Computed values

Within r2SCANh, orthorhombic AlGe2As (Pmn2_1) is found to have a cell volume per atom of 22.8 Å³ per atom.
orthorhombic InSCl (Pbca) was studied in hybrid DFT (HSE06), where its cell volume per atom equals 31.3 Å³ per atom.
AlBO3 (Cmcm) was studied in DFT (r2SCAN), where its cell volume per atom equals 8.3 Å³ per atom. When AlBO3 (R-3c) is measured, the volume is 7.91 Å³/atom (diffraction).
Within r2SCAN+rVV10, orthorhombic potassium silver zinc telluride KAgZnTe2 (Pnma) is found to have a cell volume per atom of 28.4 Å³ per atom.
Within DFT (r2SCAN), monoclinic ordered Ga1.5Al1.5O4 (Cm) is found to have a cell volume per atom of 12.0 Å³ per atom.
NbW2B3 (Cmcm) was studied in r2SCAN+D4, where its cell volume per atom equals 10.6 Å³ per atom.
ScTi6C3 (R-3m) was studied in DFT (r2SCAN), where its cell volume per atom equals 14.2 Å³ per atom.
Within DFT (r2SCAN), monoclinic TlLa2VMo2O12 (C2/c) is found to have a cell volume per atom of 14.7 Å³ per atom.
Within r2SCAN+rVV10, ZnIn5N6 (P31m) is found to have a cell volume per atom of 14.8 Å³ per atom.
Within DFT (r2SCAN), monoclinic MgAl3SiP5 (P2_1) is found to have a cell volume per atom of 20.7 Å³ per atom.
TeSe2 (R-3m) was studied in r2SCAN+rVV10, where its cell volume per atom equals 28.0 Å³ per atom.
Within r2SCAN+rVV10, YSe2S (Cmcm) is found to have a cell volume per atom of 21.9 Å³ per atom.
rhombohedral Sc2TiB4N (R-3m) was studied in DFT (PBEsol), where its cell volume per atom equals 9.6 Å³ per atom.
Ni11BeGe4 (I41/amd) was studied in DFT (r2SCAN), where its cell volume per atom equals 10.9 Å³ per atom.
tetragonal potassium copper gold telluride KCu3AuTe2 (P4/nmm) was studied in DFT (r2SCAN), where its cell volume per atom equals 22.5 Å³ per atom.
Within DFT (r2SCAN), rhombohedral lutetium bismuth oxide LuBi3O6 (R-3) is found to have a cell volume per atom of 16.9 Å³ per atom.